First-principles data

Compound, Symmetry, Case, measured, Method, Result
NbTeI3, "P2/c, No. 13", temperature: 300, -, Boltzmann equation in r²SCAN+rVV10, "r2SCAN BTE lattice thermal conductivity at 300 K, averaged over x, y and z 0.75 W m-1 K-1; r2SCAN BTE phonon thermal conductivity κph in the direction of poorest heat conduction at 300 K 0.39 W m-1 K-1; max-to-min anisotropy ratio of the phonon thermal conductivity at 300 K from r²SCAN BTE calculations 3.09; average phonon linewidth-to-frequency ratio at 300 K from the Boltzmann transport equation with r2SCAN 2.60 %; fractional contribution of intermode tunnelling to κph at T = 300 K from the phonon Boltzmann equation in r2SCAN 9.00 %"
Cs4Pb3Sn, P-43n, temperature: 300, -, "Boltzmann equation in PET-MAD, on a structure that the potential relaxed and DFT didn't", "MLIP-BTE ⟨κ_lat⟩ at 300 K 0.20 W m-1 K-1; highest principal lattice thermal conductivity at 300 K from the Peierls–Boltzmann equation with a machine-learned force field 0.20 W m-1 K-1; lattice contribution to the thermal conductivity at 300 K, minimized over direction (Boltzmann equation, ML interatomic potential) 0.20 W m-1 K-1; ratio of κL along the most conductive direction to that along the least conductive at 300 K (Boltzmann transport, ML interatomic potential) 1.00; isotopically pure mean κL at 300 K (MLIP, BTE) 0.20 W m-1 K-1; MLIP-BTE average phonon linewidth normalized by frequency at 300 K 5.70 %"
TbNbO4, P2/c, -, -, r2SCAN meta-GGA, elastic shear modulus 71 GPa; Young's modulus 187 GPa
orthorhombic perovskite cadmium metastannate, -, -, -, DD-RSH-CAM with spin-orbit coupling, calculated lowest direct band-to-band transition energy minus band gap in DD-RSH-CAM 0.00 eV
orthopyroxene zinc metasilicate, -, -, -, r2SCAN meta-GGA, calculated VBM–CBM gap 4.20 eV
sodalite-type Mg4P6N12S, -, -, volume 12.37 Å³/atom (diffraction), r2SCAN meta-GGA, V/N 12.3 Å³/atom
TaPtGa, "Cmcm, No. 63", -, -, r2SCAN meta-GGA, formation energy -0.49 eV per atom
CaYTe2, "P4/nmm, No. 129", -, -, r2SCAN meta-GGA, D_calc 5.22 g cm⁻³; signed distance to the hull of all other phases (positive above) 22 meV/atom; cohesive energy Ec 4.40 eV per atom; electronic density of states at the Fermi level N(EF) 0.31 per eV per atom
cesium aluminate (CsAlO2), "P2/m, No. 10", (10-1) surface, -, r2SCAN meta-GGA, surface energy γ 0.42 J/m²
Zn2Sn2As3P, "C2, No. 5", -, -, r²SCAN+rVV10, elastic shear modulus 38 GPa; Young's modulus 95 GPa
AgCuO3, "Cc, No. 9", "gap: HSE06, wavelength: 365, period: 100, width: 30, height: 150", -, "r²SCAN with the gap of HSE06, with independent particles", Re(ñ) of the film at 365 nm 3.76; 365 nm k value of the film 1.84
LaFeGe2O7, "P2_1/c, No. 14", temperature: 300, -, "Boltzmann equation in PET-OMat, on a structure that the potential relaxed and DFT didn't", "relative weight of the Wigner coherence term in κ_lat at 300 K (BTE with an ML interatomic potential) 12.75 %; Γ_4ph/Γ_total of heat-carrying modes (300 K, BTE, ML potential) 4.6 %; phonon mean free path at which the normalized cumulative κL reaches 0.5 (BTE with an MLFF, T = 300 K) 34.2 nm; κ_lat (a axis, 300 K, MLIP-BTE) 3.18 W m-1 K-1; κL along b at 300 K (BTE, MLIP) 4.56 W m-1 K-1; lattice thermal conductivity along the c axis at 300 K (BTE, MLIP) 3.29 W m-1 K-1"
Be2GeSe4, "I-4, No. 82", -, -, r²SCAN+rVV10, elastic shear modulus 41 GPa; Young's modulus 100 GPa
Mg4ZnGe4Te9, "R3m, No. 160", -, -, r²SCANh, calculated VBM–CBM gap 2.05 eV
Na3N, Pnma, -, -, r2SCAN meta-GGA, elastic shear modulus 15 GPa; Young's modulus 37 GPa
LaZnSi, "P-6m2, No. 187", -, -, GGA-PBEsol, B0 81 GPa